Simulation summary

PBEsol run on chalcopyrite CuBSe2, B-site Ga (GaB), 1/8 substitution finished: calculated largest spacing between adjacent energy levels near the Fermi level = 1.421 eV, calculated gap between the highest occupied and lowest unoccupied levels = 1.421 eV
vdW-DF2 run on Pb3Sn2S5 (space group No. 12) finished: calculated largest spacing between adjacent energy levels near the Fermi level = 0.216 eV, calculated gap between the highest occupied and lowest unoccupied levels = 0.216 eV
HSE06 run on LuVO4 (space group No. 15) finished: calculated largest spacing between adjacent energy levels near the Fermi level = 4.134 eV, calculated gap between the highest occupied and lowest unoccupied levels = 4.134 eV [measured: LuVO4 (I41/amd): band gap = 3.8 eV (single crystal)]
RS-DDH run on InGa3N4 (space group No. 160), neutral vacant Ga site (VGa) (site 1 of 3), 32-atom supercell finished: calculated largest spacing between adjacent energy levels near the Fermi level = 1.057 eV, calculated gap between the highest occupied and lowest unoccupied levels = 1.057 eV, net spin magnetization integrated over the cell = 3 μ_B, max. atomic spin moment m_s = 0.581 μ_B [measured: In0.25Ga0.75N (alloy, wurtzite, P63mc): band gap = 2.71 eV (film, spectroscopic ellipsometry)]
HISS run on Cu2CrSe4, Cu-site Ga (GaCu) in a sheet, 1/8 substitution (remark: doubtful) finished: calculated largest spacing between adjacent energy levels near the Fermi level = 0.635 eV, calculated gap between the highest occupied and lowest unoccupied levels = 0.464 eV
HSE06 run on RaGaAs (space group P3m1) finished: calculated largest spacing between adjacent energy levels near the Fermi level = 0.366 eV, calculated gap between the highest occupied and lowest unoccupied levels = 0.366 eV
MS0 run on BaGaGeH (space group No. 156), neutral Ge self-interstitial (Ge_i), 36-atom supercell finished: calculated largest spacing between adjacent energy levels near the Fermi level = 0.232 eV, calculated gap between the highest occupied and lowest unoccupied levels = 0.000 eV
DD-RSH-CAM run on CdAlSbSe (space group No. 160), Sb-site Sn (SnSb), 1/16 substitution (remark: doubtful: the k-mesh, or the interpolation on it, may be too coarse) finished: calculated largest spacing between adjacent energy levels near the Fermi level = 0.717 eV, net spin magnetization integrated over the cell = 1 μ_B, max. atomic spin moment m_s = 0.138 μ_B
HSE06 run on scheelite-type CaMoO4 (space group No. 88), Ca-site Lu (LuCa), 12.5% Lu substitution (remark: doubtful: the run may have ended in a false, metastable or unconverged electronic or spin state) finished: calculated largest spacing between adjacent energy levels near the Fermi level = 4.081 eV, calculated gap between the highest occupied and lowest unoccupied levels = 0.000 eV, max. atomic spin moment m_s = 0.250 μ_B [measured: undoped CaMoO4 (I41/a): band gap = 3.87 eV (powder, optical band gap)]
r2SCAN run on double perovskite Cs2NaFeCl6 finished: calculated largest spacing between adjacent energy levels near the Fermi level = 1.656 eV, calculated gap between the highest occupied and lowest unoccupied levels = 1.656 eV [measured: band gap = 2.48 eV (cubic ordered double perovskite, single crystal, 90 K, optical absorption)]
HISS run on calcium titanate-type MgAl2O4, Al-site Ta (TaAl), 1/12 substitution finished: calculated largest spacing between adjacent energy levels near the Fermi level = 4.117 eV, calculated gap between the highest occupied and lowest unoccupied levels = 2.733 eV, net spin magnetization integrated over the cell = 2 μ_B, max. atomic spin moment m_s = 0.912 μ_B
PBEsol run on KHO (space group No. 14), K-site Na (NaK), 1/24 substitution finished: calculated largest spacing between adjacent energy levels near the Fermi level = 3.842 eV, calculated gap between the highest occupied and lowest unoccupied levels = 3.842 eV
HSE06 run on ZnAl2Se4 (space group No. 121), Al-site Mg (MgAl), 1/10 substitution finished: calculated largest spacing between adjacent energy levels near the Fermi level = 3.103 eV, calculated gap between the highest occupied and lowest unoccupied levels = 0.000 eV [measured: undoped ZnAl2Se4 (I-4): band gap = 3.5 eV (single crystal, 298 K)]
GW (G₀W₀@r2SCAN) run on CaMgRuH6 (space group No. 216), Mg-site Be (BeMg), 1/8 substitution finished: calculated largest spacing between adjacent energy levels near the Fermi level = 3.904 eV, calculated gap between the highest occupied and lowest unoccupied levels = 3.904 eV
HSEsol run on naquite (FeSi) finished: calculated largest spacing between adjacent energy levels near the Fermi level = 1.396 eV, calculated gap between the highest occupied and lowest unoccupied levels = 1.396 eV [measured: band gap = 0.07 eV (cubic B20, single crystal, infrared reflectivity)]
HSE06+D3(BJ) run on SrH2S2 (space group P-3m1) finished: calculated largest spacing between adjacent energy levels near the Fermi level = 4.565 eV, calculated gap between the highest occupied and lowest unoccupied levels = 4.565 eV